Computed values

HSE06@PBE predicts that In2Ga4P3As3 (P1) has a computed maximum bandgap in the neighbourhood of the Fermi energy of 1.483 eV and a computed energy gap between occupied and unoccupied states of 1.483 eV.
DFT (LDA) predicts that a (10-10) slab of FeSe (P63mc) (13.5 Å film) (remark: not the ground state) has a work function Φ of 5.22 eV. When FeSe (P4/nmm) is measured, the work function is 5.05 eV (on the (001) face, by laser photoemission, on a cleaved crystal).
DFT (PBEsol) predicts that a neutral Ag vacancy in AuAgTe4 (P2/c) (24-atom cell) has a mean outward displacement of first-shell atoms from the defect site of -0.062 Å and a greatest distance moved by any host atom of 0.157 Å.
DFT (PBE) predicts that a (010) slab of HfZrTiN3 (Imm2) (4.5 Å film) has a mean nearest-neighbour (NN) spacing of 2.157 Å, a separation of the film's two opposite outermost atomic planes of 2.452 Å and a shortest interatomic distance of 2.126 Å.